Simulation summary

Sc6BTe5 in C2/m by r²SCAN => ΔE_f -1.24 eV per atom
RbLuHgS3 in Cmcm by r2SCAN+rVV10 => average volume per atom 25.9 Å3/atom
Rb3Ba2NpO6 in C2/m by r²SCAN => incompressibility 57 GPa
Ca2Bi3 in Immm by r2SCAN+rVV10 => density of states at the Fermi level with spin-orbit coupling 0.47 per eV per atom
Rb2ReO4 in C2/m by r²SCAN => CBM effective mass 6.10 m0
ErNiNpO6 in P-31c by r2SCAN+U shifted to the HSE06 gap => ordinary refractive index at 589 nm 2.39, index of refraction for c-polarized light (589 nm) 2.23
Lu5NiPb3 in P63/mcm by r²SCAN => V_zz at the Ni nucleus -2.29 ×10²¹ V/m², EFG asymmetry parameter η at the Ni site 0.00, magnitude of e²qQ/h at the Ni site 8.95 MHz, maximum nickel nuclear quadrupole resonance (NQR) frequency 4.48 MHz, V_zz at the Pb nucleus 27.8 ×10²¹ V/m², EFG asymmetry parameter η at the Pb site 0.31
Sr2LaPt in P4/nmm by r²SCAN => second-order elastic constant C11 53.9 GPa, second-order elastic constant C12 20.0 GPa, second-order elastic constant C13 13.2 GPa, second-order elastic constant C33 32.8 GPa, second-order elastic constant C44 11.7 GPa, second-order elastic constant C66 14.9 GPa
antiperovskite Ni3ZnC by r²SCAN => Fermi-level density of states 0.89 per eV per atom
Ag2(NO3)Cl in Pnma by r²SCAN => m*_h,b 1.5 m0, effective hole mass parallel to a 5.2 m0, m_h* along c 7.9 m0
zinc dichloride (ZnCl2) in P42/nmc by r2SCAN+rVV10 => average volume per atom 23.6 Å3/atom; vs measured: ZnCl2 (P21/c): volume = 25.10 Å³/atom (diffraction)
Y2Ni3AgSi4 in P-4m2 by r²SCAN => reflectivity (450 nm) 45 %, reflectivity (550 nm) 44 %, reflectivity (633 nm) 48 %, reflectivity (650 nm) 49 %